monoclinic C21H16N2O (space group Cc); DFT-r2SCAN; r2SCAN gap without the coupling 1.71 eV
triclinic C24H24N4O4Si (space group P-1); DFT-r2SCAN; r2SCAN gap without the coupling 3.25 eV
tetragonal Tl2GeBr2F2 (space group I4/mmm); DFT-r2SCAN; r2SCAN gap without the coupling 2.61 eV
rock-salt CaTe (space group Fm-3m); DFT-r2SCAN; r2SCAN gap without the coupling 1.92 eV; vs experimental value: optical gap 4.1 eV
rhombohedral MgGeBr4 (space group R-3m); DFT-r2SCAN; r2SCAN gap without the coupling 2.73 eV
rhombohedral Na2TlLaBr6 (sodium thallium lanthanum bromide) (space group R3); DFT-r2SCAN; r2SCAN gap without the coupling 3.77 eV
monoclinic ZnMoO4 (zinc molybdate) (space group C2/c); DFT-r2SCAN; r2SCAN gap without the coupling 2.97 eV; vs experimental value: ZnMoO4 (wolframite, P2/c): band gap 3.22 eV
orthorhombic Ba5Ta2O10 (barium tantalum oxide) (space group Cmc21); DFT-r2SCAN; r2SCAN gap without the coupling 3.44 eV